Calculated properties

## CHf₂N₄Zr₃ (space group R3̄m, rhombohedral)
SevenNet-l3i5 (machine-learned potential) results
lowest zone-center optical phonon frequency (negative if imaginary): 80.36 cm^-1

## CuIn (space group R3̄m, rhombohedral), pressure: 15 GPa
GGA-PBE results
lattice parameter a: 2.991 angstrom
lattice parameter c: 12.34 angstrom
calculated density: 9.291 g/cm3
average distance from each atom to its closest neighbor: 2.686 angstrom
minimum distance from In to its nearest neighbors: 2.686 angstrom
longest center-to-vertex distance in the In coordination polyhedron: 2.686 angstrom

## defect chalcopyrite HgGa2Se4 (space group I-4)
GGA-PBE results
remark: without LO-TO splitting
ω_max(Γ): 239 cm^-1

## Hg2Zn2S3Se (space group P3m1)
Stillinger-Weber (force field) results
bulk modulus B: 78 GPa

## Sc2Ga2AlN5 (space group I-4m2)
LDA results
calculated lowest direct bandgap: 2.209 eV

## Zn5STe4 (space group R3m), -1.2% biaxial strain in the (0001) plane
GGA-PBEsol results
CBM effective mass: 0.11 m0

## layered perovskite KLaO₄Ti, biaxial ε∥ = +2%, (001) plane
GGA-PBEsol results
atomic volume: 14.2 A^3/atom
experiment: unstrained KLaO4Ti (P4/nmm): volume = 14.20 Å³/atom (298 K, diffraction)

## L12 FeNi₃
GGA-PBEsol results
atomic volume: 10.6 A^3/atom
experiment: volume = 11.14 Å³/atom (diffraction)

## CCu₂N₂ (space group I4/mmm, tetragonal), biaxial ε∥ = -2.25%, (100) plane
GW (G0W0@PBE) results
calculated Eg: 0.99 eV

## MgCdZnO3 (space group Cm), +1.5% biaxial strain in the (001) plane
r²SCAN results
CBM effective mass: 0.23 m0

## 1T-hafnium disulphide
rev-vdW-DF2 results
bulk modulus B: 43 GPa
experiment: bulk modulus = 31.9 GPa

## AlGaO₃ (space group R32, rhombohedral), biaxial ε∥ = -3.6%, (112̄0) plane
HSE06@PBE results
calculated Eg: 6.19 eV
experiment: AlGaO3 (alloy, R-3c): band gap = 6.45 eV (film, XPS energy-loss onset)

## Ge₂Mg₄N₈SiSn (space group P1, triclinic), +2.25% shear deformation between [001] and [100]
PBE+D3(BJ) results
calculated Eg: 2.50 eV

## GeSb2Se4, sheet, -2% uniaxial strain in its plane, at right angles to a shortest lattice vector
r²SCAN results
remark: doubtful
ionization energy: 4.90 eV

## Al₃N₈Sc₅ (space group Pm, monoclinic)
PET-OMat-S (machine-learned potential) results
bulk modulus B: 207 GPa

## Zn2GeSiN4 (space group Pc), -1.5% uniaxial strain along [001], other dimensions held
PET-OMat-S (machine-learned potential) results
E_strain: 2.412 meV/atom
uniaxial stress (tension positive): -4.660 GPa

## AlIn₃N₆Sc₂ (space group Pm, monoclinic), -2% strain applied along the [100] axis
GGA-PBEsol results
directional harmonic mean hole mass ⟨1/mh*⟩⁻¹: 0.635 m0
E_strain: 4.471 meV/atom
uniaxial stress (tension positive): -6.171 GPa

## AlB₂N₃ (space group C2/m, monoclinic), pressure: 1.5 GPa
HSE06@PBE results
calculated Eg: 4.37 eV

## SnGeSi2O8 (space group Imm2)
GGA-PBEsol results
CBM effective mass: 0.31 m0

## AlAs₃In₂ (space group P3m1, trigonal), in the In₂AlSb₃ lattice
SevenNet-l3i5+D3(BJ) (machine-learned potential) results
single-crystal elastic constant C44: 19.38 GPa
Hill-averaged Poisson ratio: 0.099
speed of sound (longitudinal, polycrystalline): 3.447 km s⁻¹
isotropic aggregate VS: 2.300 km s⁻¹
ΘD (elastic): 233.5 K

## bismuth oxytelluride (space group I4/mmm, tetragonal)
RPBE results
DOS at the Fermi level: 0.023 states/eV per atom

## Au₂CoCu (space group C2/m, monoclinic), biaxial ε∥ = +1%, (100) plane
revPBE results
magnetic moment per atom: 0.43 Bohr magnetons per atom

## MnO₃Sb (space group C2/c, monoclinic), magnetic ordering: ferromagnetic
PBEsol+U results
max. atomic spin moment ms: 4.102 μ_B

## CoFeO₄, 2D form, +3% in-plane biaxial strain
PBE+U results
electronic DOS in a window of about ±0.2 eV centered on the Fermi energy: 0.375 states/eV per atom
degree of spin polarisation around EF: 99.83 %
max. atomic spin moment ms: 3.726 μ_B

## PdNiGe (space group Amm2)
GGA-PBEsol results
formation energy from the elements: -0.44 eV atom⁻¹

## Ruddlesden–Popper Li₂Nb₂O₇Sr (space group I4/mmm, tetragonal)
LDA results
calculated lowest direct bandgap: 1.880 eV

## AlGaS₃ (space group R3̄, rhombohedral)
HSE06@PBE results
calculated lowest direct bandgap: 2.473 eV

## MoSi₄TaTi₂ (space group Pmm2, orthorhombic)
r²SCAN results
remark: doubtful: it relaxed to a cell whose proportions differ from the given one's by over 8%
atomic volume: 14.9 A^3/atom

## yttrium tantalate (space group P4̄m2, tetragonal)
GGA-PBEsol results
remark: doubtful
directional harmonic mean hole mass ⟨1/mh*⟩⁻¹: 1.321 m0

## Cd₂SeTe (space group P4/mmm, tetragonal), pressure: 1.5 GPa
r²SCAN results
ΘD (elastic): 231.2 K

## AsCuSe₂ (space group R3m, rhombohedral)
GGA-PBEsol results
formation energy from the elements: 0.01 eV atom⁻¹
experiment: AsCuSe2 (phase not stated): formation enthalpy = -73.8 kJ/mol, or -0.191 eV/atom (298 K, EMF)

## Cr₃Ge (space group Pm3̄n, cubic)
GGA-PBEsol results
atomic volume: 11.6 A^3/atom